Q: What does SCAN give for Nb4AlC2As in #187?
A: The electronic DOS in a window of about ±0.4 eV centered on the Fermi energy is 0.358 states/eV per atom.

Q: What does r²SCAN give for Y4Al2O9 in #14?
A: The average volume per atom is 13.6 Å^3/atom.
In the lab, it shows a volume of 13.60 Å³/atom (293 K, diffraction).

Task: estimate the HSE06 result for PtPd3Bi8 in #148.
Answer: electronic DOS in a window of about ±0.4 eV centered on the Fermi energy 0.349 states/eV per atom

Task: estimate the r2SCAN+D3(BJ)-ATM result for ZnGa4As4S in #160.
Answer: ΔHf -0.54 eV atom⁻¹

Q: What does WC give for a Se-for-N substitution (5-fold site) in Rb2N3I in #127 (1 out of 12)?
A: The net spin magnetization integrated over the cell is 1 Bohr magnetons and the maximum atom-resolved spin moment is 0.402 Bohr magnetons.

Task: estimate the HSE06 result for the (010) CoNiB surface in #43 (4.6 Å thick film).
Answer: computed VBM–CBM gap 0.00 eV

Task: estimate the mBEEF result for BaAu2F12 in P-4m2 (remark: doubtful: it includes the strain energy of another functional's geometry).
Answer: ΔHf -1.73 eV atom⁻¹

Task: estimate the r2SCAN+D3(BJ) result for the (0001) surface of PtPd3Cu3 in R-3 (8.7 Å film).
Answer: vacuum work function 5.23 eV